Simulation summary

GGA-PBEsol predicts that La3PdZn (C2/m, monoclinic) has a softest optical mode frequency at q = 0 (negative if unstable) of 34.31 cm⁻¹. r2SCAN+SOC gives the (110) surface of Ti4MoBi (C2/m) (12.9 Å film) (remark: doubtful: it includes the strain energy of another functional's geometry) a surface energy γ of 1.6 J/m^2. HSE06 predicts that Ag2Sn (C2/m, monoclinic) has a DOS within ~0.4 eV of E_F of 0.287 states/eV per atom. In experiments on NbPt3 (P21/m), the volume is 15.35 Å³/atom (diffraction). GGA-PBEsol gives α-NbPt3 a volume per atom of 15 A^3/atom. As measured, GaAl2N3 (alloy, P63mc) has a band gap of 4.87 eV (film, optical transmittance and reflectance). PBE0 gives GaAl2N3 (P4/nmm, tetragonal) a calculated largest gap near E_F of 4.582 eV and a calculated energy separation between the highest filled and lowest empty states of 4.582 eV. GGA-PBEsol predicts that the (101) face of CaY4Pt5 (P4/mmm, tetragonal) (6.8 Å film) has a DOS within ~0.2 eV of E_F of 0.518 states/eV per atom. HSE06 gives an isolated sheet of ScInSnF6 (P3, trigonal) (2 layers) a calculated band gap of 3.2 eV. GGA-PBEsol gives vanadium replacing Sb in famatinite (Cu3SbS4) (1 in 4) (remark: doubtful: the average over energy may be far from the value at the Fermi level itself, and can even change the other way) a DOS within ~0.4 eV of E_F of 0.340 states/eV per atom.